DFT results

Compound	Space group	System	observed	Method	Result
Tl2CsF3	P2_1/m	-	-	DFT-HSE06	calculated Eg^dir 4.06 eV
PdLu2	I4/mmm	compare: structure	-	PBEsol against the same structure	PBEsol total energy minus that of the lower structure in the attempt's report 81 meV per atom
Na2CsPO4	Cmcm	-	-	DFT-HSE06	calculated energy band gap 5.52 eV
Ir6ScP4(10-10) surface	P-6	-	-	PET-MAD (on structures that it relaxed, not DFT)	CO dissociation barrier starting from the gas-phase molecule, with energies and relaxed structures from a machine-learned interatomic potential 0.59 eV; ΔE‡(CO* dissociation, MLIP//MLIP) 2.90 eV
Rh3PrGe7	R-3c	-	-	DFT-r2SCAN	density ρ 8.44 g cm⁻³; formation energy with respect to competing phases 28 meV per atom; DOS at EF 0.21 per eV per atom
W2ThSi2C	P4/mmm	-	-	DFT-r2SCAN	calculated energy band gap 0.00 eV
rhombohedral bismuth triiodide	-	-	volume = 42.23 Å³/atom (diffraction)	HSE06+D3	volume per atom 40.3 Å³ per atom
AgPdRa2(111) surface	Fm-3m	-	-	r2SCAN+rVV10	surface energy 0.59 J m⁻²
TlZnBr3	P212121	-	-	DFT-HSE06	calculated energy band gap 4.71 eV
PtLi2Sb(111) surface	F-43m	-	-	DFT-r2SCAN	surface energy 0.59 J m⁻²
Ga2O3, doped with 10^15 cm⁻³ Mg, grown at 1080 °C with anion share 0.94	-	-	-	HSE (33% exact exchange) with charged-cell correction	acceptor ionisation energy 1.25 eV
BN (3C polytype, 21 µm layer, dopant conc. 2E+15 cm⁻³)	-	-	-	Golden-rule ionisation rates on PBE orbitals with energies corrected to HSE06	Eth for impact ionization by holes 7.93 eV